When Tb2Gd2Ni3 in P-3, no. 147 is calculated with PBE+U, the mean atomic volume is 22.0 Å³/atom.
We ran GGA-PBEsol on Ni3CuAl4 in R-3m (-2% biaxial strain in the (0001) plane) and found that its perpendicular strain ε_⊥ along the (0001) normal is 1.079 %.
We ran GGA-PBEsol on SrMg2Al in P4/mmm and found that its density of states N(E) averaged over approximately E_F ± 0.2 eV is 0.641 states/eV per atom.
When AlIn2GaO6 in R3, no. 146 is calculated with DFT-LDA, the volumetric mass density is 6.621 g/cm3, the ⟨d_NN⟩ is 1.947 Å, the a is 5.134 Å, the lattice constant c is 13.92 Å and the Al-site bond length averaged over the 6 nearest neighbours is 1.922 Å.
When GaSc2N3 in P3m1, no. 156 is calculated with GGA-PBEsol (remark: doubtful: it includes the strain energy of another functional's geometry), the formation enthalpy is -1.31 eV/atom.
We ran MACE-MPA-0 (machine-learned potential) on Mn2ZrTiO6 in R3, no. 146 (+2.4% biaxial strain in the (0001) plane) (remark: not the ground state) and found that its strain energy is 13.57 meV per atom and its ⟨σ_∥⟩ (tension positive) is 7.380 GPa.
When HfMoWTiO8 in Pmmm, no. 47 (-1% biaxial strain in the (100) plane) is calculated with GGA-PBE, the a is 3.043 Å, the b is 6.682 Å, the lattice constant c is 6.847 Å, the volumetric mass density is 7.564 g/cm3, the ⟨d_NN⟩ is 2.014 Å and the distance from molybdenum to the closest atom in its first coordination shell is 2.049 Å.
We ran rev-vdW-DF2 on GeSb2Te4 in R3m (+3% biaxial strain in the (0001) plane, other dimensions held) and found that its ⟨d_NN⟩ is 3.031 Å, its distance from antimony to the closest atom in its first coordination shell is 3.050 Å and its longest center-to-vertex distance in the Sb coordination polyhedron is 3.248 Å.
We ran PET-MAD-S 1.6 (machine-learned potential) on SnSi5 in P3m1 (+1% biaxial strain in the (0001) plane) and found that its mean atomic volume is 22.7 Å³/atom.
We ran GGA-PBE on ZrPtSi in F-43m, no. 216 and found that its lowest ω_opt(Γ) (< 0 if imaginary) is 204.5 cm^-1, its ε_∞ (isotropic average) is 16.38, its zero-frequency electronic refractive index (directional average) is 4.047 and its double refraction (n_e − n_o) is 0.000.
We ran WC on Ru2FePb in Fm-3m and found that its theoretical VBM–CBM gap is 0.00 eV.
When cubic Laves phase NaPt2 is calculated with optB88-vdW, the mean atomic volume is 18.1 Å³/atom. In the lab, it shows a volume of 17.45 Å³/atom (diffraction).
When ZrSiC2 in R3m (+1.6% uniaxial strain along [0001]) is calculated with GGA-PBEsol, the effective mass of electrons is 0.49 m0.
When NbW3S8 in P-6m2, no. 187 (at 1 GPa) is calculated with PBE+D3(BJ) (remark: doubtful), the density of states N(E) averaged over approximately E_F ± 0.4 eV is 0.186 states/eV per atom.
We ran CHGNet 0.3.0 (machine-learned potential) on CoPdF4 in Cmmm (+1% biaxial strain in the (001) plane) and found that its mean atomic volume is 13.4 Å³/atom.
When Sc3In2N5 in I4/mmm, no. 139 is calculated with DFT-LDA, the effective mass of electrons is 0.29 m0.